Computed values

With GGA-PBEsol, we obtain for Zr2Ir2GeTe [#115] a volume of 19.9 Å³/atom.
Calculations on Mg2SnGeSb4 [I-4] with HSE yield a volume of 33.0 Å³/atom.
With rev-vdW-DF2, we obtain for Ge2As2Te5 [#156] a volume of 27.9 Å³/atom.
With r²SCAN, we obtain for Ti3MnFe8Ga4 [P4mm] a volume of 12.9 Å³/atom.
With r²SCAN, we obtain for MgNiSc6O12 [#148] a volume of 11.3 Å³/atom.
With r²SCAN, we obtain for Sc3ZrTiN5 [#160] a volume of 11.1 Å³/atom.
With r2SCAN+rVV10, we obtain for TiGeO4 [#65] a volume of 9.8 Å³/atom.
Calculations on Na2BaMo2O8 [C2/c] with r²SCAN yield a volume of 15.4 Å³/atom.
With r2SCAN+rVV10, we obtain for Bi2SbTe4 [#166] a volume of 33.7 Å³/atom.
Calculations on GaAl3 [Pm-3m] with r²SCAN yield a volume of 16.1 Å³/atom.
With r²SCAN, we obtain for Sb2P3N7 [C2/c] a volume of 11.8 Å³/atom.
With r²SCAN, we obtain for CsPaO3 [#221] a volume of 17.4 Å³/atom.
As measured, CsPbF3 (Pm-3m) has a volume of 21.77 Å³/atom (diffraction). With r2SCAN+rVV10, we obtain for CsPbF3 [Amm2] a volume of 21.8 Å³/atom.
With r²SCAN, we obtain for Ti3Cu5ZnIn [R3m] a volume of 14.1 Å³/atom.
Measurements on AsPO4 (Pnma) find a volume of 12.71 Å³/atom (diffraction). With r2SCAN+rVV10, we obtain for AsPO4 [#146] a volume of 13.7 Å³/atom.
Calculations on RbPrSe4 [#5] with r2SCAN+rVV10 yield a volume of 30.9 Å³/atom.
When PtS2 (P-3m1) is measured, the volume is 18.26 Å³/atom (diffraction). With HSE06+D3, we obtain for PtS2 [#164] a volume of 17.1 Å³/atom.
With r²SCAN, we obtain for NaLiC12 [#191] a volume of 9.3 Å³/atom.
With r²SCAN, we obtain for Nb2SiC [#194] a volume of 13.9 Å³/atom.
Calculations on Sc2SnTe4 [#62] with HSE yield a volume of 30.4 Å³/atom.
With r²SCAN, we obtain for Fe5Al3 [#229] a volume of 12.5 Å³/atom.
Calculations on CsVWO6 [#9] with r²SCAN yield a volume of 14.7 Å³/atom.
Calculations on MgSb2I2 [#166] with HSE06+D3 yield a volume of 32.6 Å³/atom.
Calculations on RbAg2I3 [#31] with r2SCAN+rVV10 yield a volume of 38.9 Å³/atom.